Sr3BiO6 in R-3
functional: r²SCAN
calculated band gap: 0.0 eV

K5PtAuO2 in P4/mmm
functional: HSE06
calculated band gap: 0.8 eV

NTe in P-6m2
functional: RPA@r2SCAN
structural energy difference relative to the Cmcm form: 617.9 meV per atom

Zn2Pb3SnS6 in P3m1
functional: PBEsol
volume: 22 Å^3/atom

Ru3RhPt2 in P3m1
functional: HSE06
volume: 14 Å^3/atom

NiAl2 in C2/m, +1.5% isotropic strain within the (100) plane
functional: rSCAN
density of states within about 0.2 eV of the Fermi energy: 0.371 states/eV per atom

SnSi4C5 in P3m1
functional: LDA
electron effective mass m*: 0.36 mₑ

AlB2-type niobium diboride
functional: r²SCAN
power reflection coefficient at 589 nm: 70.45 %
589 nm refractive index: 2.195
optical constant k at λ = 589 nm: 4.417
193 nm refractive index: 2.409
optical constant k at λ = 193 nm: 1.974

C4Se6 in P2_1/c
functional: PBEsol0
calculated band gap: 2.5 eV

HfRuBr6 in P-31m
functional: r2SCAN+rVV10
enthalpy of formation: -1.3 eV per atom

Co2Ir3Al4 in Pmmm, ↑↑↓ spin order
functional: r²SCAN
remark: doubtful
total energy relative to the calculation initialised with parallel magnetic moments: 1.637 meV per Co atom

beta-tin selenide, P = 2 GPa
functional: HISS
calculated band gap: 0.4 eV
measured: SnSe (Pnma) at ambient pressure: band gap = 0.85 eV (300 K, infrared absorption edge)

LuPdAl in Pnma, +3% [001] uniaxial strain
functional: r²SCAN
volume: 19 Å^3/atom

VTi4S6Se4 in P3m1, lattice fixed to that of VSn4S6Se4
functional: HISS
net spin moment: 0.1 μB/atom

Cd5S4Se in I4/m
functional: HSE06
calculated smallest direct gap: 1.328 eV
median of the optical transition energies: 5.364 eV

Cs2NaSbClF5 in I4mm
functional: mBJ
electron effective mass m*: 4.28 mₑ

Mg3Hg2Se5 in I-4m2
functional: r²SCAN
bulk elastic modulus: 50 GPa

Ni5Ag4 in I4/mmm
functional: PBEsol
density of states within about 0.2 eV of the Fermi energy: 1.340 states/eV per atom
DOS spin polarization near EF: -65.50 %
maximum site-projected spin moment: 0.392 Bohr magnetons

MoCr2C in Cmcm, +1.5% uniaxial strain along [100], other dimensions held
functional: PBEsol
density of states within about 0.2 eV of the Fermi energy: 0.731 states/eV per atom
strain energy: 3.611 meV per atom
applied uniaxial stress (σ > 0 for tension): 7.667 GPa

ZrTi2SnS8 in P2
functional: LDA
density of states within about 0.4 eV of the Fermi energy: 0.189 states/eV per atom

TiNBr (titanium nitride bromide) in R-3m, +0.75% isotropic strain within the (0001) plane
functional: HSE06+D3(BJ)
calculated smallest direct gap: 2.325 eV

Sn4Pb4SeSTe6 in P-1
functional: WC
remark: doubtful: it includes the strain energy of another functional's geometry
enthalpy of formation: -0.4 eV per atom

K3Ba6Bi2SbO3 in C2/m
functional: r²SCAN
volume: 31 Å^3/atom

MgCN2 (magnesium cyanamide) in R-3m
functional: HSE06+BSE
binding energy of the first direct exciton: 1.395 eV
index of refraction at 589 nm (excitons included): 1.938

Ga4AlInN6 in R3
functional: HSE06
calculated smallest direct gap: 2.975 eV
reciprocal of the direction-averaged inverse hole effective mass: 0.500 mₑ

S (sulfur) in I4/mmm
functional: r2SCAN+D3(BJ)-ATM
volume: 22 Å^3/atom
measured: S (Fddd): volume = 25.52 Å³/atom (diffraction)

Co4Pt5Cu in P4/mmm, +3% (001) biaxial strain, out-of-plane dimension fixed
functional: PBEsol+DMFT
maximum PM-phase persistent d-shell moment: 1.646 Bohr magnetons
maximum equal-time d-shell moment: 1.935 Bohr magnetons
mass enhancement factor: 3.947

Rh4CuZnGa2 in I4mm
functional: PBEsol
density of states within about 0.4 eV of the Fermi energy: 0.623 states/eV per atom
E − E(P4/mmm order, 100% unlike pairs): 15.72 meV per atom

CsCl-type IrAl, +1.5% isotropic strain within the (111) plane
functional: SCAN+rVV10
remark: doubtful
density of states within about 0.2 eV of the Fermi energy: 0.256 states/eV per atom
mean magnitude of the group velocity on the Fermi surface: 4.226 10⁵ m/s

As4Te3S3 in Cm
functional: LDA
remark: doubtful: it includes the strain energy of another functional's geometry
enthalpy of formation: -0.1 eV per atom

KO2Cl in Cmcm
functional: SevenNet-0 (machine-learned potential)
bulk elastic modulus: 12 GPa

Ga5Al3TeSe7 in P3m1
functional: PET-OMat-S+D3(BJ) (machine-learned potential)
enthalpy of formation: -0.6 eV per atom